{"compound": "tetragonal perovskite O3SnSr", "method": "r2SCAN+D3(BJ)", "m_e* [m_e]": 0.30}
{"compound": "tetragonal Nb2Ru3", "space_group": "I4/mmm", "method": "r2SCAN", "V/N [Å³ per atom]": 15.6}
{"compound": "U2O2Te", "space_group": "I4/mmm", "method": "r2SCAN", "remark": "doubtful", "calculated band gap E_g [eV]": 0.00}
{"compound": "ZrSnSe2Te2", "space_group": "P-3m1", "method": "r2SCAN+rVV10", "D(E) averaged from about 0.2 eV below to about 0.2 eV above E_F [states/eV per atom]": 0.249}
{"compound": "trigonal Pb3Se5TeZn3", "space_group": "P3m1", "method": "SCAN", "calculated band gap E_g [eV]": 0.38}
{"compound": "CuO2", "space_group": "R-3m", "method": "LDA (VWN)", "D(E) averaged from about 0.2 eV below to about 0.2 eV above E_F [states/eV per atom]": 0.908, "average electron speed at the Fermi level [10⁵ m/s]": 2.247}
{"compound": "paratellurite (O2Te)", "system": "(001) biaxial strain, ε = +3%", "method": "WC", "V/N [Å³ per atom]": 15.1, "measured": "unstrained O2Te (P41212): volume 14.66 Å³/atom (diffraction)"}
{"compound": "SrCdH4F8", "space_group": "F222", "method": "HSE06+BSE", "ground-state direct-exciton binding energy [eV]": 1.778, "E_opt (first bright exciton) [eV]": 6.320, "refractive index at 589 nm including excitonic effects": 1.485}